Calculated properties

According to HSEsol, SnSSe (R3m) has a calculated widest gap near the Fermi level of 1.128 eV and a calculated gap between filled and empty levels of 1.128 eV. Experiment gives SnSSe (alloy, P-3m1) a band gap of 1.59 eV (nanostructure, diffuse reflectance).
According to revTPSS, the (010) facet of Sc₄YN₅ (Immm, no. 71) (6.9 Å thick layer) has an electron affinity of 3.15 eV.
At the r²SCAN level, a neutral Al vacancy (site 4 of 4) in Ti2WAl9 (P4/mmm) (24-atom cell, from the pure elements) (remark: doubtful: it includes the strain energy of another functional's geometry) shows a formation energy of 1.51 eV.
At the PBE0@PBE level, the (100) facet of Cs₃BrI₂ (Cmmm, no. 65) (9.4 Å thick layer) shows a calculated band gap of 4.94 eV.